DFT results

[rev-vdW-DF2] As2Se5 (Fdd2, no. 43) (remark: doubtful: it relaxed to a cell whose proportions differ from the given one's by over 8%): volume = 30 Å^3/atom
[PBE+D3] Ag2S (Pn-3m) (remark: doubtful): volume = 26 Å^3/atom; vs expt.: Ag2S (P21/c): volume = 17.97 Å³/atom (diffraction)
[PBE] ordered Sc0.875In0.125N (C2/m, no. 12), [010] axis strained uniaxially by +0.75%: volume = 12 Å^3/atom
[PET-OMat-S (machine-learned potential)] TiTaSi4 (Amm2): volume = 15 Å^3/atom